* AlNiP (F-43m): HISS volume 13.0 Å³/atom
* Zr4N (Cmmm): DFT-LDA volume 18.5 Å³/atom
* IrRhZnAl (F-43m), -0.8% biaxial strain in the (110) plane: HSEsol+SOC volume 12.9 Å³/atom
* BaPdGe3 (I4mm), at 0.5 GPa: MACE-MPA-0 (machine-learned potential) volume 22.3 Å³/atom
* wurtzite BN: DFT (PBEsol) volume 5.9 Å³/atom; vs experimental value: BN (F-43m): volume 5.91 Å³/atom (diffraction)
* CrSe2 (P-3m1): rVV10 volume 20.9 Å³/atom
* BiTaTi2 (P4/mmm): MS-B86bl volume 18.8 Å³/atom
* Ti5W4 (P-3m1): HSE06 hybrid DFT volume 16.2 Å³/atom
* LiGeP (R3m): HSE06 hybrid DFT volume 23.0 Å³/atom
* Zr3HfN2 (Amm2): SevenNet-l3i5 (machine-learned potential) volume 16.2 Å³/atom
* Al4PAs3 (C2/m): DFT (PBEsol) volume 17.5 Å³/atom
* MoO2 (Fm-3m): SevenNet-l3i5 (machine-learned potential) volume 10.8 Å³/atom; vs experimental value: MoO2 (P21/c): volume 10.96 Å³/atom (diffraction)